Simulation summary

Compound; Space group; System; Theory; Remark; Theoretical lowest direct bandgap [eV]; lab value
Al2O3; Pna21; -; HSE06@PBE; -; 6.698; Al2O3 (sapphire, R-3c): band gap = 9.0 eV
tetragonal K2SnBr6; P4/mnc; +1% uniaxial strain along [100]; WC; -; 1.436; -
CdBi2Se4; -; two-dimensional (2D) nanosheet; HSE06+D3(BJ); -; 1.817; -
NbMnCoAl; F-43m; -; rSCAN; -; 0.374; -
zirconium silicate; Cmmm, No. 65; -; HSE06@PBE; -; 3.400; -
sulvanite-type copper tantalum selenide; P-43m, No. 215; -; DFT-HSE06; -; 3.029; -
In3GaTeSe3; P3m1, No. 156; uniaxial [11-20] strain of +2%; GW (G0W0 from PBE); -; 0.634; -
Ba2TiSnO6; P4/mmm, No. 123; -; HSEsol; -; 3.446; -
lithium iodate; P63, No. 173; -; HSE06@PBE; -; 4.956; -
Sb2WO6; Aea2; +3% biaxial strain in the (010) plane; HSE06@PBE; -; 2.935; Sb2WO6 (P-1): band gap = 2.42 eV (nanostructure, UV-vis absorption edge of a suspension)
Y2InGaS6; P-6m2; at 1.5 GPa; HSE06@PBE; -; 1.336; -
SnSi3O8; C2/m, No. 12; +1% biaxial strain parallel to (100); HSE06@PBE; -; 5.272; -
ZrSi2N4; Pm, No. 6; uniaxial [100] strain of -2%; PBE0; -; 4.186; -
MgCdB4C4; P2/m, No. 10; -; HSE06@PBE; -; 1.748; -
HfZrO4; Cmmm; +2.25% shear strain between [100] and [010]; DFT-PBE; -; 3.593; -
GaAl3PAs3; Cm, No. 8; uniaxial [010] strain of +0.8%; PBE0@PBE; -; 2.767; -
Na3As-type sodium antimonide; -; -; GW (G0W0 from PBEsol); -; 0.930; band gap = 1.1 eV (hexagonal, Na3As type, n-type)
Ba3Al2TiO8; Cm, No. 8; (001)-plane biaxial strain: +1%, cell clamped out of plane; DFT-PBEsol; -; 2.448; -
YSc2In3N6; C2/m, No. 12; -; DFT-HSE06; -; 1.506; -
Sn3SSe5; P3m1, No. 156; +1% biaxial strain parallel to (0001); HSE06@PBE; -; 1.330; unstrained Sn3SSe5 (alloy, P-3m1): optical gap = 1.41 eV (300 K, piezoreflectance)
HgPNI2; Amm2, No. 38; -; GLLB-SC; -; 1.976; -
TiSnS3Se; P3m1, No. 156; +0.8% biaxial strain parallel to (0001); DFT-HSE06; doubtful: the step to a band edge, which was taken from another method's bands, may not hold here; 0.921; -
Ge2Si3; Cm, No. 8; pressure: 1 GPa; DFT-HSE06; -; 1.502; -
Re2Se3S; -; sheet; GLLB-SC; -; 2.009; -